Simulation summary

formula; space group; case; measured; functional; result
lanthanum scandium phosphide (LaScP₂); P4/mmm, no. 123; on the lattice of LaYP2; -; WC; density of states within about 0.2 eV of the Fermi energy 0.119 states/eV per atom
intermetallic CaPdIn₅; P4/mmm, no. 123; -; -; PET-OMat-S (machine-learned potential); "Voigt–Reuss–Hill shear modulus 22.67 GPa; isotropic Young's modulus in the Voigt–Reuss–Hill (VRH) scheme 58.54 GPa; elastic stiffness coefficient c11 80.36 GPa; elastic stiffness coefficient c12 26.13 GPa; elastic stiffness coefficient c13 31.83 GPa; elastic stiffness coefficient c33 80.67 GPa"
Ti₂NbCoIr₂Al₆; Amm2, no. 38; -; -; HISS; average volume per atom 14.3 Å3/atom
calcium tin fluoride (CaSnF₆); P312, no. 149; -; -; PBEsol; ε(0) 5.6
Zn4TeSe3; Cm; -; -; HSE06; "polycrystalline longitudinal elastic wave velocity v_l 3.308 km s⁻¹; polycrystalline transverse sound velocity 1.571 km s⁻¹; θ_D from the mean sound velocity 171.2 K"
wurtzite InP; -; -1.5% biaxial strain in the (10-10) plane; unstrained InP (F-43m): volume 25.27 Å³/atom (diffraction); GFN1-xTB (tight binding); average volume per atom 26.3 Å3/atom
cubic double perovskite Sr₂AlTaO₆; -; +2.4% uniaxial strain along [001]; -; BEEF-vdW; calculated electronic band gap 3.56 eV
Fr₂NbSeICl₄; I4mm, no. 107; -; -; PET-MAD-S 1.6 (machine-learned potential); K_0 15 GPa
intermetallic Zr₄TiCu; P4/mmm, no. 123; -; -; HSEsol; calculated electronic band gap 0.00 eV
barium strontium calcium telluride (Ba₂SrCaTe₄); Cmmm, no. 65; -; -; HSE06; average volume per atom 39.6 Å3/atom
PbSi₃CGe₃; Pmm2, no. 25; +3.6% biaxial strain in the (100) plane, other dimensions held; -; PET-MAD-S 1.6 (machine-learned potential); "E_strain 29.85 meV atom⁻¹; average in-plane stress (tensile positive) 6.008 GPa"
cadmium mercury zinc sulfide (CdHg₃ZnS₅); R3m, no. 160; -; -; PET-OMat-S (machine-learned potential); "Voigt–Reuss–Hill shear modulus 18.07 GPa; isotropic Young's modulus in the Voigt–Reuss–Hill (VRH) scheme 48.66 GPa; elastic stiffness coefficient c11 79.72 GPa; elastic stiffness coefficient c12 38.26 GPa; elastic stiffness coefficient c13 37.00 GPa; elastic stiffness coefficient c33 92.92 GPa"